Calculated properties

When BiOCl (P4/nmm) is measured, the volume is 18.59 Å³/atom (diffraction). According to PBE+D3(BJ), tetragonal BiOCl (No. 129) has an atomic volume of 18.7 Å3/atom.
At the r2SCAN level, SrCaN (110) (No. 10) (thickness t = 6.3 Å) shows an average distance from each atom to its closest neighbor of 2.372 Å, a z$_{max}$ − z$_{min}$ of the slab's atomic positions of 4.804 Å and a shortest nearest-neighbor distance of 2.302 Å.
According to PBE, BaS$_2$ (010) (No. 15) (thickness t = 4.8 Å) has a CBM depth below vacuum of 3.34 eV.
According to WC, diamond cubic Si (001) (No. 227) (d$_{slab}$ = 9.5 Å, hydrogen termination) has a CBM depth below vacuum of 3.88 eV.
At the SevenNet-0 (machine-learned potential) level, SnGe$_2$O$_6$ (No. 5) shows a modulus of rigidity (Hill average) of 16.51 GPa, a polycrystalline Young's modulus (Hill) of 41.66 GPa, a maximum phonon frequency at Γ (simulation cell) of 837.4 cm⁻¹, an alloy formation enthalpy from the P3221 parent compounds GeO$_2$ and SnO$_2$ of -12.23 meV per atom, a polycrystalline Poisson's ratio ν (Hill average) of 0.261 and a polycrystalline longitudinal sound velocity of 3.463 km s⁻¹.
At the optB88-vdW level, a neutral germanium vacancy (VGe) (site 2 of 3) in Ge$_3$Bi$_2$Te$_6$ (No. 8) (relative to the pure elements, supercell of 33 atoms) shows an E$_f$ of 0.93 eV.
At the LDA level, a sheet of 1T-TiSe2 (P-3m1) (2 layers) shows a cleavage energy of 0.33 J m-2.
According to r2SCAN, Sb substituting for Si in Si3GeO8 (R-3) (1 in 6) has a total spin magnetic moment of the cell of 0.969 μ_B and a largest atomic spin magnetic moment of 0.329 μ_B.
According to HSE06@PBE, pyrite-type ZnS$_2$ (001) (thickness t = 9.0 Å) has a CBM depth below vacuum of 3.40 eV.
At the PET-OMat-S+D3(BJ) (machine-learned potential) level, lead at the antimony position (PbSb) in a sheet of Bi$_4$Sb$_2$Te$_9$ (1 out of 4) shows an energy of substitution of -0.26 eV.
When CdSe (hexagonal, P63mc) is measured, the electron affinity is 4.95 eV. According to PBE+D3(BJ), the (11-20) surface of wurtzite CdSe (P63mc) (4.3 Å film) has a CBM depth below vacuum of 3.66 eV.
According to PBEsol, ZnSnAsP (010) (No. 9) (thickness t = 8.1 Å) has a VBM depth below vacuum of 5.02 eV.
According to PBE+D3(BJ), HfPtSSe$_3$ (No. 6) has a lowest Γ-point phonon frequency excluding acoustic modes (imaginary reported as negative) of 71.46 cm⁻¹.
At the PET-OMat-S+D3(BJ) (machine-learned potential) level, ordered In$_{0.25}$Ga$_{0.75}$Se (No. 6) shows a compression modulus of 31 GPa.
According to PBE, Al substituting for Si in Ge3Si3N8 (P-6) (1 in 6) (remark: doubtful: it includes the strain energy of another functional's geometry) has an energy of substitution of 0.97 eV.
According to PBEsol, the (0001) surface of LiZn3 (P63/mmc) (6.4 Å film) has a work function φ of 4.25 eV.